DFT results

[DFT-PBEsol] Pb2TiSnO6 [Pmm2]: cell length a = 3.998 angstrom, lattice parameter b = 7.935 angstrom, lattice parameter c = 4.146 angstrom, density ρ = 8.548 g/cc, avg. NN distance rNN = 2.048 angstrom, shortest Ti–X distance (X in the first shell) = 1.775 angstrom
[DFT-PBEsol] Fe3Ag3Se4 [Cm]: density of states N(E) averaged over approximately EF ± 0.2 eV = 1.001 states/eV per atom, spin polarisation near the Fermi level = -45.01 %, maximum local spin moment = 2.813 μB
[vdW-DF-cx] Ti2CrN3 [C2/m], +4.5% shear strain between [010] and [001]: net spin moment = 0.21 μ_B/atom
[DFT-PBE] CdCoF4 [Cmmm]: maximum local spin moment = 2.853 μB
[DFT-PBEsol] GaAl2As3 [Imm2]: calculated minimum direct energy gap = 1.347 eV
[DFT-PBE] NbP [F-43m]: ΔHf = -0.09 eV/atom
[DFT-PBE] La2Pd3IrPb4 [P4mm]: density ρ = 10.88 g/cc, avg. NN distance rNN = 2.880 angstrom, cell length a = 4.749 angstrom, lattice parameter c = 10.94 angstrom, average Pb-site bond length (first coordination sphere) = 2.750 angstrom
[DFT-r2SCAN] RhPt2Ni [P3m1]: net spin moment = 0.72 μ_B/atom
[PBE+U] Cs3CrF6 [Fm-3m]: cell length a = 9.590 angstrom
[DFT-PBE] ZrGeSi2O8 [C2], -4.5% biaxial strain in the (100) plane, other dimensions held: calculated bandgap = 4.50 eV
[DFT-PBEsol] Ba2HfZrO6 [P4/mmm]: elastic stiffness coefficient c33 = 338.1 GPa, elastic stiffness coefficient c44 = 89.80 GPa, polycrystalline Poisson's ratio ν (Hill average) = 0.245, polycrystalline longitudinal sound velocity = 6.452 km s⁻¹, transverse elastic wave velocity in the polycrystal = 3.748 km s⁻¹, elastic Debye temperature θD = 508.4 K
[CHGNet 0.3.0 (machine-learned potential)] berlinite (aluminium phosphate) [P3_121], +3% uniaxial strain along [11-20]: average volume per atom = 14.3 Å^3/atom; vs measured: unstrained AlPO4 (P3221): volume 12.88 Å³/atom (298 K, diffraction)